Simulation summary

- cubic PdSe2, +3% equibiaxial strain in (010): r2SCAN meta-GGA density of states N(E) averaged over approximately E_F ± 0.4 eV 0.552 states/eV per atom
- ZrV2 (Fd-3m), same cell size and shape as ZrFe2: DFT (PBEsol) avg. NN distance r_NN 2.588 angstrom, mean bond length between the V site and its 6 nearest neighbours 2.447 angstrom
- rhombohedral BiFeO3, (0001)-plane biaxial strain: +3.6%, cell clamped out of plane: PET-OMat-S (machine-learned potential) ΔE vs. the undeformed cell 29.98 meV per atom, mean in-plane stress σ_∥ (positive = tensile) 9.247 GPa
- La2Ni5Cu5 (Amm2): DFT (PBE) formation energy -0.26 eV/atom
- ordered Sc0.5In0.5N (R-3m), uniaxial strain ∥ [0001]: +0.75%: DFT (PBE) (remark: without LO-TO splitting) maximum zone-center phonon frequency (no LO-TO splitting) 562 cm-1
- ordered Sn0.25Ge0.75Se (Pm): rev-vdW-DF2 electron effective mass 0.22 mₑ
- ordered MoS1.5Se0.5 (P3m1), uniaxial strain ∥ [1-100]: +3.6%: GFN1-xTB (tight binding) (remark: doubtful: it relaxed to a cell whose proportions differ from the given one's by over 8%) volume per atom 18.9 Å^3/atom
- SnGe2SiO8 (Immm), uniaxial strain ∥ [001]: +1.5%: rigid-ion Morse (force field) volume per atom 9.9 Å^3/atom
- WMoS3Se (P3m1): rev-vdW-DF2 volume per atom 18.6 Å^3/atom
- hcp Y (P63/mmc): DFT (PBE) (remark: without LO-TO splitting) maximum zone-center phonon frequency (no LO-TO splitting) 150 cm-1
- ordered Hf0.75Zr0.25O2 (P-4m2), -2% equibiaxial strain in (100): r2SCAN meta-GGA volume per atom 10.8 Å^3/atom
- chalcopyrite LiInSe2 (I-42d): BLYP calculated lowest direct bandgap 1.701 eV [experiment: LiInSe2 (Pna21): band gap = 2.83 eV (300 K, UV-vis-NIR transmission)]